First-principles data

With PET-MAD-S 1.6 (machine-learned potential), we obtain for wurtzite HgTe an elastic constant C44 of 11.24 GPa, a Poisson's ratio (Hill average) of 0.342, a longitudinal speed of sound in a polycrystal of 2.749 km/s, a transverse speed of sound in a polycrystal of 1.348 km/s and an elastic Debye temperature of 137.1 K. Measurements on HgTe (F-43m) find a Poisson's ratio of 0.344 (isotropic average of measured elastic constants) and a longitudinal speed of sound of 2.76 km/s (298 K). Measurements on HgTe (zinc blende, F-43m) find a Debye temperature of 142 K (from elastic constants).

With PET-MAD-S 1.6 (machine-learned potential), we obtain for CuBGeS₄ in I4̄ an elastic constant C44 of 53.43 GPa, a Poisson's ratio (Hill average) of 0.274, a longitudinal speed of sound in a polycrystal of 5.526 km/s, a transverse speed of sound in a polycrystal of 3.083 km/s and an elastic Debye temperature of 390.0 K.

Calculations on AlFeMnMo in F4̄3m with vdW-DF-C09 yield an elastic constant C44 of 140.8 GPa, a Poisson's ratio (Hill average) of 0.277, a longitudinal speed of sound in a polycrystal of 7.415 km/s, a transverse speed of sound in a polycrystal of 4.117 km/s and an elastic Debye temperature of 591.5 K.

Calculations on SbB₃N₂P₂ in P3m1 with MACE-MPA-0 (machine-learned potential) (remark: doubtful: it relaxed to a cell whose proportions differ from the given one's by over 8%) yield an elastic constant C44 of 7.69 GPa and a Poisson's ratio (Hill average) of 0.347.

With PET-OMAD-S+D3(BJ) (machine-learned potential), we obtain for InBi₃Te₆ in R3m an elastic constant C44 of 26.78 GPa and a Poisson's ratio (Hill average) of 0.316.

With PET-MAD-S 1.6 (machine-learned potential), we obtain for LuPo in P63/mmc an elastic constant C44 of 30.40 GPa, a Poisson's ratio (Hill average) of 0.285, a longitudinal speed of sound in a polycrystal of 2.779 km/s, a transverse speed of sound in a polycrystal of 1.523 km/s and an elastic Debye temperature of 163.3 K.

With SevenNet-l3i5+D3(BJ) (machine-learned potential), we obtain for IrCuCsCl₆ in P312 an elastic constant C44 of 6.51 GPa, a Poisson's ratio (Hill average) of 0.386, a longitudinal speed of sound in a polycrystal of 2.753 km/s, a transverse speed of sound in a polycrystal of 1.188 km/s and an elastic Debye temperature of 130.8 K.

With DFT-PBEsol, we obtain for NiFe₇ in Fm3̄m (remark: not the ground state; doubtful) an elastic constant C44 of 199.3 GPa, a largest spin moment on one atom of 1.805 μB, a Poisson's ratio (Hill average) of 0.249, a longitudinal speed of sound in a polycrystal of 6.700 km/s, a transverse speed of sound in a polycrystal of 3.875 km/s and an elastic Debye temperature of 589.2 K.

With PET-MAD-S 1.6 (machine-learned potential), we obtain for InZrMg in P4/nmm an elastic constant C44 of 25.66 GPa, a Poisson's ratio (Hill average) of 0.315, a longitudinal speed of sound in a polycrystal of 3.881 km/s, a transverse speed of sound in a polycrystal of 2.018 km/s and an elastic Debye temperature of 237.9 K.

With PET-OMat-S (machine-learned potential), we obtain for LaCoH6 in R-3m an elastic constant C44 of 36.88 GPa, a highest zone-centre vibration of the computed cell of 1895 cm⁻¹, a Poisson's ratio (Hill average) of 0.232, a longitudinal speed of sound in a polycrystal of 5.038 km/s, a transverse speed of sound in a polycrystal of 2.978 km/s and an elastic Debye temperature of 482.8 K.

Calculations on RbCaCO3F in P-6m2 with SevenNet-0 (machine-learned potential) yield an elastic constant C44 of 19.63 GPa, a Poisson's ratio (Hill average) of 0.295, a longitudinal speed of sound in a polycrystal of 5.056 km/s, a transverse speed of sound in a polycrystal of 2.726 km/s and an elastic Debye temperature of 362.2 K.

With GFN1-xTB (tight binding), we obtain for CdPd₈ in I4/mmm an elastic constant C44 of 34.15 GPa, a Poisson's ratio (Hill average) of 0.415, a longitudinal speed of sound in a polycrystal of 3.656 km/s, a transverse speed of sound in a polycrystal of 1.393 km/s and an elastic Debye temperature of 186.8 K.

Calculations on Al6N5P in R3 with PET-OMAD-S (machine-learned potential) yield an elastic constant C44 of 79.82 GPa, a Poisson's ratio (Hill average) of 0.268, a Vickers hardness (empirical estimate) of 13.59 GPa, a longitudinal speed of sound in a polycrystal of 9.595 km/s, a transverse speed of sound in a polycrystal of 5.403 km/s and an elastic Debye temperature of 786.1 K.

Calculations on Pt₄Pd₂Co in R3m with EAM (force field) yield an elastic constant C44 of 58.98 GPa, a Poisson's ratio (Hill average) of 0.381, a longitudinal speed of sound in a polycrystal of 4.473 km/s, a transverse speed of sound in a polycrystal of 1.964 km/s and an elastic Debye temperature of 271.5 K.

Calculations on Mg2CdZn2Se5 in I-4m2 with SevenNet-0 (machine-learned potential) yield an elastic constant C44 of 22.19 GPa, a Poisson's ratio (Hill average) of 0.346, a longitudinal speed of sound in a polycrystal of 4.042 km/s, a transverse speed of sound in a polycrystal of 1.962 km/s and an elastic Debye temperature of 221.0 K.

Calculations on Hg4MnSe4Te in I-4 with PET-OMat-S (machine-learned potential) yield an elastic constant C44 of 19.56 GPa, a Poisson's ratio (Hill average) of 0.356, a longitudinal speed of sound in a polycrystal of 2.880 km/s, a transverse speed of sound in a polycrystal of 1.361 km/s and an elastic Debye temperature of 145.7 K.

Calculations on CuMg₂ in Fm3̄m (at the lattice parameters of Mg₂Ni) with DFT-PBEsol yield an elastic constant C44 of 9.09 GPa, a Poisson's ratio (Hill average) of 0.398, a longitudinal speed of sound in a polycrystal of 5.002 km/s, a transverse speed of sound in a polycrystal of 2.060 km/s and an elastic Debye temperature of 261.5 K.

With PET-OMat-S (machine-learned potential), we obtain for Sc2OsAu in P4/mmm an elastic constant C44 of 59.42 GPa, a Poisson's ratio (Hill average) of 0.305, a longitudinal speed of sound in a polycrystal of 4.206 km/s, a transverse speed of sound in a polycrystal of 2.229 km/s and an elastic Debye temperature of 281.8 K.

Calculations on Hf₂ZnMgIr₄ in I4/mmm with PET-MAD-S 1.6 (machine-learned potential) yield an elastic constant C44 of 104.0 GPa, a Poisson's ratio (Hill average) of 0.335, a longitudinal speed of sound in a polycrystal of 4.228 km/s, a transverse speed of sound in a polycrystal of 2.107 km/s and an elastic Debye temperature of 281.2 K.

Calculations on CaSbAsO₆ in P312 with MACE-MPA-0 (machine-learned potential) yield an elastic constant C44 of 42.86 GPa, a Poisson's ratio (Hill average) of 0.278, a longitudinal speed of sound in a polycrystal of 6.230 km/s, a transverse speed of sound in a polycrystal of 3.455 km/s and an elastic Debye temperature of 488.5 K.

Calculations on Ru₂MoTi₃ in P4/mmm with SevenNet-0 (machine-learned potential) yield an elastic constant C44 of 35.78 GPa, a Poisson's ratio (Hill average) of 0.402, a longitudinal speed of sound in a polycrystal of 5.625 km/s, a transverse speed of sound in a polycrystal of 2.282 km/s and an elastic Debye temperature of 311.3 K.

Calculations on Mn2Co4Pd in R3m with MACE-MPA-0 (machine-learned potential) yield an elastic constant C44 of 65.14 GPa, a Poisson's ratio (Hill average) of 0.270, a longitudinal speed of sound in a polycrystal of 5.126 km/s, a transverse speed of sound in a polycrystal of 2.880 km/s and an elastic Debye temperature of 419.2 K.

With MACE-MPA-0 (machine-learned potential), we obtain for ErPSe₄ in I4₁/amd (remark: doubtful: it relaxed to a cell whose proportions differ from the given one's by over 8%) an elastic constant C44 of 15.43 GPa, a Poisson's ratio (Hill average) of 0.330, a longitudinal speed of sound in a polycrystal of 2.987 km/s, a transverse speed of sound in a polycrystal of 1.504 km/s and an elastic Debye temperature of 161.5 K.

With PET-OMAD-S (machine-learned potential), we obtain for Sc2CuAl3 in P3m1 (on the lattice of Sc2CuGa3) an elastic constant C44 of 79.42 GPa, a Poisson's ratio (Hill average) of 0.233, a longitudinal speed of sound in a polycrystal of 6.909 km/s, a transverse speed of sound in a polycrystal of 4.078 km/s and an elastic Debye temperature of 526.0 K.